Calculated properties

At the PET-OMAD-S (machine-learned potential) level, Zn₄CuPt (C2/m, no. 12) shows a volume of 13 Å³/atom.
At the MS1 level, Ir₂MgGe₂ (Pmmn, no. 59) shows a density of states within about 0.2 eV of the Fermi level of 0.312 states/eV per atom.
According to PET-OMAD-S+D3(BJ) (machine-learned potential), GaSr₂P₂O₈F₂ (P2₁/c, no. 14) (ε_biax = +0.75% in the (001) plane) (remark: without LO-TO splitting) has a highest zone-center phonon frequency of 1042 cm-1.
At the sX-LDA level, WHfN₂ (P6̄, no. 174) (ε_biax = -0.8% in the (101̄0) plane) shows a density of states within about 0.4 eV of the Fermi level of 0.128 states/eV per atom.
At the WC level, TiZrPb₂O₆ (P4/mmm, no. 123) shows a formation energy of -2.4 eV/atom.
At the LDA level, AuInGeSe2S2 (C2) (-0.8% uniaxial strain along [100]) shows a mean electron effective mass of 0.11 m_e.
In experiments on CH4N2O (P-421m) at ambient pressure, the optical gap is 6.18 eV (optical data). At the HISS level, urea phase I (CH₄N₂O) (under 4 GPa) shows a theoretical smallest direct gap of 7.712 eV and a hole mass (harmonic mean over directions) of 4.098 m_e.
At the PBEsol level, HgAg₂GeS₂Te₂ (Aem2, no. 39) shows a volume of 27 Å³/atom.